{"compound": "MgTiO3", "system": "(0001) film, about 9 Å thick, with Sr for the outermost Mg", "method": "r2SCAN+rVV10", "theoretical electronic band gap [eV]": 2.94}
{"compound": "zinc-blende AlAs", "space_group": "F-43m, cubic", "system": "(110) face, 22.3 Å thin film", "method": "HSE06@PBE", "theoretical electronic band gap [eV]": 1.64, "expt.": "bulk AlAs (zincblende, F-43m): band gap = 2.13 eV (300 K)"}
{"compound": "ZnO", "system": "thin film exposing the (10-10) face, thickness ~11 Å, Cd replacing the outermost Zn atoms", "method": "PBE0@PBE", "theoretical electronic band gap [eV]": 2.62}
{"compound": "GaSb", "system": "thin film exposing the (110) face, thickness ~9 Å, As replacing the outermost Sb atoms", "method": "HSE06@PBE", "theoretical electronic band gap [eV]": 1.13}
{"compound": "rutile-type SiO2", "method": "HSE06", "theoretical electronic band gap [eV]": 7.62, "expt.": "optical gap = 8.75 eV (single crystal, 290 K, optical absorption threshold)"}
{"compound": "In2Ga2AlAs5", "space_group": "Imm2, orthorhombic", "system": "(100) face, 4.1 Å thin film", "method": "PBEsol", "theoretical electronic band gap [eV]": 1.29}
{"compound": "BP", "space_group": "P63/mmc, hexagonal", "system": "nanosheet, 1L", "method": "vdW-DF-cx", "theoretical electronic band gap [eV]": 0.95, "expt.": "bulk BP (adamantine, F-43m): band gap = 2.0 eV (300 K)"}
{"compound": "CuInPI", "space_group": "R3m, rhombohedral", "system": "(11-20) face, 14.5 Å thin film", "method": "HSE06+D4", "theoretical electronic band gap [eV]": 1.81}
{"compound": "GaAlO3", "space_group": "R3c, rhombohedral", "system": "(11-20) face, 9.9 Å thin film", "method": "HSE06@PBE", "theoretical electronic band gap [eV]": 3.78, "expt.": "GaAlO3 (alloy, R-3c): band gap = 6.45 eV (film, XPS energy-loss onset)"}
{"compound": "ordered Cd0.5Zn0.5Se", "space_group": "P3m1, trigonal", "system": "(11-20) face, 4.1 Å thin film", "method": "HSE06@PBE", "theoretical electronic band gap [eV]": 3.37, "expt.": "bulk Cd0.5Zn0.5Se (alloy, F-43m): band gap = 2.1 eV (experimental value quoted from Adachi's 2009 compilation)"}
{"compound": "Sn2PbGe3Si4", "space_group": "Pm, monoclinic", "method": "HSE06", "remark": "doubtful: the step to a band edge, which was taken from another method's bands, may not hold here", "theoretical electronic band gap [eV]": 0.00}
{"compound": "W2MoSi4Ge2", "space_group": "C2, monoclinic", "method": "PBE0", "theoretical electronic band gap [eV]": 0.88}
{"compound": "ferroelectric orthorhombic HfO2", "method": "r2SCAN", "theoretical electronic band gap [eV]": 4.95, "expt.": "HfO2 (phase not stated): band gap = 5.65 eV (300 K)"}
{"compound": "MgGeP2", "space_group": "Pna21, orthorhombic", "system": "(010) face, 16.3 Å thin film", "method": "HSE06", "theoretical electronic band gap [eV]": 2.10, "expt.": "bulk MgGeP2 (sphalerite, F-43m): band gap = 2.0 eV"}
{"compound": "Bi4Sb4S6Te3Se3", "space_group": "Pm, monoclinic", "method": "PBE", "theoretical electronic band gap [eV]": 0.24}
{"compound": "chalcopyrite LiInTe2", "space_group": "I-42d", "system": "(110) surface, 11.5 Å film", "method": "HSE06@PBE", "theoretical electronic band gap [eV]": 2.36, "expt.": "bulk LiInTe2 (tetragonal, I-42d): band gap = 1.5 eV (direct)"}
{"compound": "GeSi2N4", "space_group": "P21/m", "system": "(010) surface, 5.9 Å film", "method": "PBEsol+D3", "theoretical electronic band gap [eV]": 1.63}
{"compound": "ε-InSe", "system": "nanosheet, number of layers: 2", "method": "HSE06@PBE", "theoretical electronic band gap [eV]": 1.68, "expt.": "InSe (P-6m2): optical gap = 1.9 eV (film, 2 layers, 300 K, photoluminescence)"}
{"compound": "YLuAsBi", "space_group": "R3m", "system": "(11-20) surface, 8.4 Å film", "method": "PBEsol", "theoretical electronic band gap [eV]": 0.00}
{"compound": "WAlBi", "space_group": "I4mm, tetragonal", "system": "(100) face, 5.3 Å thin film", "method": "WC", "theoretical electronic band gap [eV]": 0.00}
{"compound": "GaAl2P3", "space_group": "Imm2, orthorhombic", "system": "(010) face, 17.5 Å thin film", "method": "PBE0@PBE", "theoretical electronic band gap [eV]": 2.51}
{"compound": "ordered Cd0.5Zn0.5Cl2", "space_group": "C2/m, monoclinic", "method": "HSE06@PBE", "theoretical electronic band gap [eV]": 4.96}
{"compound": "ordered TiGa0.5Al0.5", "space_group": "Pmmm, orthorhombic", "method": "PBEsol+SOC", "theoretical electronic band gap [eV]": 0.00}
{"compound": "Y3In3Al2N8", "space_group": "Cm", "method": "revPBE", "theoretical electronic band gap [eV]": 1.56}
{"compound": "HfZrSn2S8", "space_group": "Pm, monoclinic", "system": "nanosheet, 1L", "method": "rev-vdW-DF2", "theoretical electronic band gap [eV]": 1.26}
{"compound": "TaSnSi8C10", "space_group": "Pm", "method": "GFN1-xTB (tight binding)", "theoretical electronic band gap [eV]": 0.00}
{"compound": "rock-salt CsBr", "system": "(001) face, 10.8 Å thin film", "method": "HSE06", "theoretical electronic band gap [eV]": 5.31, "expt.": "bulk CsBr (Pm-3m): band gap = 7.3 eV"}
{"compound": "ordered TiGe0.5Si1.5", "space_group": "C2, monoclinic", "system": "(100) face, 6.4 Å thin film", "method": "r2SCAN", "theoretical electronic band gap [eV]": 0.00}
{"compound": "Li2BiNbO6", "space_group": "C2/m, monoclinic", "method": "HSE06", "theoretical electronic band gap [eV]": 3.09}
{"compound": "ordered Al0.75Ga0.25N", "space_group": "P-43m, cubic", "method": "HSE06@PBE", "theoretical electronic band gap [eV]": 4.63, "expt.": "Al0.75Ga0.25N (alloy, P63mc): band gap = 5.2 eV (film, doped, 295 K, photoluminescence)"}
{"compound": "chalcopyrite AgGaSe2", "system": "(110) face, 6.4 Å thin film", "method": "GLLB-SC", "theoretical electronic band gap [eV]": 3.03, "expt.": "bulk AgGaSe2 (I-42d): band gap = 1.8 eV (powder, optical band gap)"}
{"compound": "ScGa", "space_group": "Pm-3m, cubic", "system": "(110) face, 14.2 Å thin film", "method": "PBE", "theoretical electronic band gap [eV]": 0.00}